Calculated properties

GaAl(PO4)2 (C2) was studied in r²SCAN, where its calculated bandgap equals 5.75 eV.
D8₈ Mn5Si3 was studied in r²SCAN, where its mean atomic volume equals 12.7 Å3/atom. As measured, Mn5Si3 (P63/mcm) has a volume of 12.44 Å³/atom (diffraction).